ordered ZnGa0.8Al0.2 (Pmmn)
functional: r2SCAN
Drude plasma frequency: 6.18 eV
r.m.s. Fermi speed: 9.37 ×10⁵ m/s
bulk resistivity × electron mean free path: 12.9 ×10⁻¹⁶ Ω m²
minimum plasma frequency: 5.66 eV
plasma frequency along the direction where it is highest: 7.06 eV
product of bulk resistivity and mean free path (ρ_0λ) along the optimal axis: 10.4 ×10⁻¹⁶ Ω m²

Zr6Pt2C (P21/c)
functional: r2SCAN
volume per atom: 20 Å3/atom

La2RuPt3Si4 (P-4m2), 99Ru Mössbauer parameters
functional: r2SCAN
ruthenium isomer shift referenced to metallic ruthenium: -0.40 mm/s
quadrupole coupling eQV_zz at the Ru site: -0.32 mm/s
V_zz(Ru): -4.07 ×10²¹ V/m²
electric field gradient asymmetry η at the ruthenium nucleus: 0.00

Y6Mg23S (Fm-3m)
functional: r2SCAN
R(450 nm): 71 %
R(550 nm): 67 %
R(633 nm): 67 %
R(650 nm): 68 %

La2RhGa2 (C2/m)
functional: r2SCAN
number of 4s electrons per gallium atom in filled states: 1.2
DOS-weighted average of E − E_F over occupied Ga 4s states: -6.24 eV
number of 4p electrons per gallium atom in filled states: 2.1
DOS-weighted average of E − E_F over occupied Ga 4p states: -1.87 eV

PtB2S4O16 (P-1)
functional: r²SCAN+rVV10
energy separation ΔE to the next valence band: 0.22 eV

MoSi2-type FeAl2 (I4/mmm)
functional: r2SCAN
elastic tensor component C11: 228 GPa
elastic tensor component C12: 47.2 GPa
elastic tensor component C13: 90.9 GPa
elastic tensor component C33: 227 GPa
elastic tensor component C44: 180 GPa
elastic tensor component C66: 145 GPa

Y6AgZn5 (Cmmm)
functional: r2SCAN
average Bader charge of Y: 1.51 e
average Bader charge of Ag: -1.65 e
average Bader charge of Zn: -1.48 e

V3PtB4 (Pmmm)
functional: r2SCAN
Pt atomic magnetic moment μ(Pt): 0.19 Bohr magnetons

La4RhSb (C2/c)
functional: r2SCAN
unscreened free-carrier plasma energy ħω_p: 1.75 eV
minimum Drude plasma frequency over polarization directions: 1.55 eV
first (lowest) plasmon energy: 9.72 eV
quasi-static Q_LSPR (−ε_1/ε_2) at 633 nm: 0.08
opaque-surface solar absorptance α_sol: 45 %
daylight transmittance of a 10 nm film: 33 %

chrysene (C18H12)
functional: HSE06
theoretical E_g: 3.1 eV
lab value: optical gap 3.3 eV (20 K, transmission EELS)

Mg5Cu (P4/mmm)
functional: r2SCAN
modulus of elasticity in shear: 24.1 GPa
Young's modulus: 61.5 GPa
Poisson's ratio ν: 0.28
mass density: 2.55 g/cm^3
hydrostatic bulk modulus: 45.5 GPa
universal anisotropy: 1.4

Zr2RhAu3 (P4mm)
functional: r2SCAN
volume per atom: 18 Å3/atom

CoPd4Ag (P4/mmm)
functional: r2SCAN
number of 3d electrons per cobalt atom in filled states: 7.5
DOS-weighted average of E − E_F over occupied Co 3d states: -2.79 eV
number of 4d electrons per palladium atom in filled states: 9.4
DOS-weighted average of E − E_F over occupied Pd 4d states: -2.56 eV
number of 4d electrons per silver atom in filled states: 9.8
DOS-weighted average of E − E_F over occupied Ag 4d states: -4.40 eV

γ-lithium beryllium silicate
functional: r2SCAN
V_zz(Be): 0.075 ×10²¹ V/m²
electric field gradient asymmetry η at the beryllium nucleus: 0.59
magnitude of C_Q(Be): 0.096 MHz
Be NQR frequency ν_NQR (highest line): 0.051 MHz
V_zz(Si): 0.78 ×10²¹ V/m²
electric field gradient asymmetry η at the silicon nucleus: 0.55

CsIn2NpCl6 (R3)
functional: r²SCAN+rVV10 shifted to the HSE06 gap
long-wavelength index of refraction: 1.81
high-frequency dielectric constant: 3.29
refractive index at 589 nm: 1.86
static electronic birefringence: 0.006
birefringence (λ = 589 nm): 0.009
V_d: 27

Ba3Th2UN6 (C2/m)
functional: r2SCAN
U–N nearest-neighbor distance: 2.31 Å
Th–N nearest-neighbor distance: 2.50 Å
Ba–N nearest-neighbor distance: 2.89 Å

LiPbLaCl6 (P-31c)
functional: r²SCAN+rVV10
number of 6s electrons per lead atom in filled states: 2.0
occupied Pb 6s band center relative to the valence band maximum: -5.79 eV
number of 6p electrons per lead atom in filled states: 1.2
number of 5d electrons per lanthanum atom in filled states: 1.5
number of 4f electrons per lanthanum atom in filled states: 0.2
occupied La 4f band center relative to the valence band maximum: -1.34 eV

Cs2AgPtO4 (Amm2)
functional: r2SCAN
electron effective mass along the a axis: 13 m_e
effective electron mass in the c direction: 15 m_e
electron effective mass along [010]: 20 m_e

TiBrCl3 (Pmn21)
functional: r²SCAN+rVV10
energy separation ΔE to the next valence band: 0.16 eV

CsTlCO3 (C2/m)
functional: HSE06
theoretical E_g: 4.2 eV

C6H9BBr3P (P21/c)
functional: r²SCAN+rVV10
volume per atom: 14 Å3/atom
lab value: volume 14.34 Å³/atom (143 K, diffraction)

Tb2Co3Ga9 (Cmcm)
functional: r2SCAN
worst-axis resistivity scaling figure of merit ρ_0 × λ: 36.0 ×10⁻¹⁶ Ω m²

SrNi3Ir2 (Cmcm)
functional: r2SCAN
V_zz(Sr): -6.48 ×10²¹ V/m²
electric field gradient asymmetry η at the strontium nucleus: 0.16
magnitude of C_Q(Sr): 47.8 MHz
Sr NQR frequency ν_NQR (highest line): 7.94 MHz

BiCrO4 (Cmcm)
functional: r²SCAN+U shifted to the HSE06 gap
theoretical optical absorption onset relative to E_g: 0.16 eV
energy at which direct absorption first reaches 10 per micrometre: 3.77 eV
coefficient of direct absorption for 589 nm light: 0.00 per μm
maximum theoretical PV efficiency for a 0.5-micrometer-thick absorber (direct absorption only): 11.5 %

Y4CuAg (P4/mmm)
functional: r2SCAN
spectral extent of optical hyperbolicity: 0.00 eV
mean imaginary dielectric constant ε₂ due to interband transitions at wavelengths of 800 to 2500 nm: 36

C8H28Cu2N12O6S6 (P-1)
functional: r²SCAN+rVV10 shifted to the HSE06 gap
energy at which direct absorption first reaches 1 per micrometre: 3.61 eV
theoretical optical absorption onset relative to E_g: 0.32 eV
energy at which direct absorption first reaches 10 per micrometre: 4.24 eV
coefficient of direct absorption for 589 nm light: 0.00 per μm
maximum theoretical PV efficiency for a 0.5-micrometer-thick absorber (direct absorption only): 0.6 %

Sm2(C4O4)3·4H2O (P21/c)
functional: r²SCAN+rVV10
electron band mass: 2.60 m_e

LaNiPtGa2 (P4/nmm)
functional: r2SCAN
number of 5d electrons per platinum atom in filled states: 8.9
DOS-weighted average of E − E_F over occupied Pt 5d states: -3.66 eV
number of 4s electrons per gallium atom in filled states: 1.2
DOS-weighted average of E − E_F over occupied Ga 4s states: -6.60 eV
number of 4p electrons per gallium atom in filled states: 2.2
DOS-weighted average of E − E_F over occupied Ga 4p states: -3.01 eV

Na4GaBr5 (C2/m)
functional: r²SCAN+rVV10
electron effective mass along [010]: 0.60 m_e
electron effective mass along a direction 16° from [001]: 1.3 m_e
electron eff. mass (16° off the (100) normal): 2.2 m_e

WMoPt2 (Pmm2)
functional: r2SCAN
bulk modulus B_0: 309 GPa

Sc2OsRh (Fm-3m)
functional: r2SCAN
wavelength of the dip in R(λ): 550 nm
R_min at the reflectivity dip: 34 %